How well do first-principles methods describe Sr2Ga2F10·H2O (Cmce)?

Volume. Calculations give 11.99 Å³/atom with r2SCAN. In the lab it is 12.03 Å³/atom (295 K, diffraction).